Simulation summary

Formula & Space group & System & Functional & Remark & Average volume per atom [Å^3/atom] & measured \\
\hline
monoclinic N2O2S3 & C2/c & - & LDA & - & 15.4 & - \\
CaZn3SSe3 & P3m1 & - & SCAN+rVV10 & doubtful: the cell isn't fully relaxed & 24.1 & - \\
Sc2O2S & P-3m1 & - & PBEsol & - & 13.2 & Sc2O2S (P63/mmc): volume 13.43 Å³/atom (diffraction) \\
orthorhombic GeZr & Cmcm & under biaxial strain of -1.5% in the (001) plane & PBEsol & - & 18.0 & - \\